- Mg₂AlCr₃S₈ (R-3m, #166): r2SCAN shifted to the HSE06 gap long-wavelength index of refraction 2.50, high-frequency dielectric constant ε∞ 6.27, index of refraction n for 589 nm light 2.68, double refraction at long wavelengths 0.048, birefringence Δn at 589 nm 0.065, Vd 10
- Na₄U₃NpN₈ (R-3m, #166): r2SCAN shifted to the HSE06 gap long-wavelength index of refraction 2.51, high-frequency dielectric constant ε∞ 6.29, index of refraction n for 589 nm light 2.89, double refraction at long wavelengths 0.525, birefringence Δn at 589 nm 0.829, direct absorption edge (α = 1 μm⁻¹) 2.12 eV
- Cs₄AtBr₃ (Cmmm, #65): r2SCAN+rVV10 shifted to the HSE06 gap long-wavelength index of refraction 1.67, high-frequency dielectric constant ε∞ 2.78, index of refraction n for 589 nm light 1.70, double refraction at long wavelengths 0.002, birefringence Δn at 589 nm 0.002, Vd 30
- double perovskite Ba₂SmSbO₆: r2SCAN shifted to the HSE06 gap (remark: 4f levels left out) long-wavelength index of refraction 1.94, high-frequency dielectric constant ε∞ 3.76, index of refraction n for 589 nm light 1.97, Vd 44, direct absorption edge (α = 1 μm⁻¹) 6.29 eV, calculated E_onset − Eg 0.58 eV
- NaInSi₂O₆ clinopyroxene: r2SCAN shifted to the HSE06 gap long-wavelength index of refraction 1.66, high-frequency dielectric constant ε∞ 2.74, index of refraction n for 589 nm light 1.67, double refraction at long wavelengths 0.005, birefringence Δn at 589 nm 0.005, Vd 66; vs measured: refractive index = 1.693 (at 589 nm, petrographic microscope)
- CuCN₂ (Cmcm, #63): r2SCAN shifted to the HSE06 gap long-wavelength index of refraction 3.00, high-frequency dielectric constant ε∞ 9.00, double refraction at long wavelengths 2.530, direct absorption edge (α = 1 μm⁻¹) 2.29 eV, calculated E_onset − Eg 0.30 eV, direct absorption edge (α = 10 μm⁻¹) 2.29 eV
- Rb₂YNpTe₄ (P2/m, #10): r2SCAN+rVV10 shifted to the HSE06 gap long-wavelength index of refraction 2.46, high-frequency dielectric constant ε∞ 6.03, index of refraction n for 589 nm light 2.84, double refraction at long wavelengths 0.212, birefringence Δn at 589 nm 0.509, direct absorption edge (α = 1 μm⁻¹) 1.94 eV
- K3TlFe2Cl9 (Cm): r2SCAN+U+rVV10 shifted to the HSE06 gap long-wavelength index of refraction 1.93, high-frequency dielectric constant ε∞ 3.71, index of refraction n for 589 nm light 2.44, double refraction at long wavelengths 0.071, birefringence Δn at 589 nm 0.289, direct absorption edge (α = 1 μm⁻¹) 1.96 eV
- Ni₂FeTaO₆ (R3, #146): r2SCAN+U shifted to the HSE06 gap long-wavelength index of refraction 2.20, high-frequency dielectric constant ε∞ 4.84, index of refraction n for 589 nm light 2.28, double refraction at long wavelengths 0.050, birefringence Δn at 589 nm 0.055, Vd 19
- Ba3NpO6 (C2/m): r2SCAN shifted to the HSE06 gap long-wavelength index of refraction 1.95, high-frequency dielectric constant ε∞ 3.78, index of refraction n for 589 nm light 1.98, double refraction at long wavelengths 0.025, birefringence Δn at 589 nm 0.027, Vd 35
- BaIn₂O₄ (P2₁/m, #11): r2SCAN shifted to the HSE06 gap long-wavelength index of refraction 1.93, high-frequency dielectric constant ε∞ 3.72, index of refraction n for 589 nm light 1.97, double refraction at long wavelengths 0.026, birefringence Δn at 589 nm 0.029, Vd 31
- ordered Sn₀.₅Si₀.₅F₃ (Fm-3m, #225): r2SCAN shifted to the HSE06 gap long-wavelength index of refraction 1.48, high-frequency dielectric constant ε∞ 2.18, index of refraction n for 589 nm light 1.49, Vd 38, direct absorption edge (α = 1 μm⁻¹) 6.40 eV, calculated E_onset − Eg 0.28 eV
- CaCeO₂Te (I4mm, #107): r2SCAN shifted to the HSE06 gap+SOC long-wavelength index of refraction 3.28, high-frequency dielectric constant ε∞ 10.8, index of refraction n for 589 nm light 2.36, double refraction at long wavelengths 0.713, birefringence Δn at 589 nm 0.652, direct absorption edge (α = 1 μm⁻¹) 0.89 eV
- RbMgVO₄ (F-43m, #216): r2SCAN shifted to the HSE06 gap long-wavelength index of refraction 1.63, high-frequency dielectric constant ε∞ 2.65, index of refraction n for 589 nm light 1.66, Vd 29, direct absorption edge (α = 1 μm⁻¹) 5.52 eV, calculated E_onset − Eg 0.23 eV
- FeHfTaO₆ (P4₂nm, #102): r2SCAN+U shifted to the HSE06 gap long-wavelength index of refraction 2.17, high-frequency dielectric constant ε∞ 4.69, index of refraction n for 589 nm light 2.23, double refraction at long wavelengths 0.109, birefringence Δn at 589 nm 0.115, Vd 23
- KSr2Ta3O10 (P4/mmm): r2SCAN shifted to the HSE06 gap long-wavelength index of refraction 1.93, high-frequency dielectric constant ε∞ 3.74, index of refraction n for 589 nm light 1.97, double refraction at long wavelengths 0.053, birefringence Δn at 589 nm 0.052, Vd 35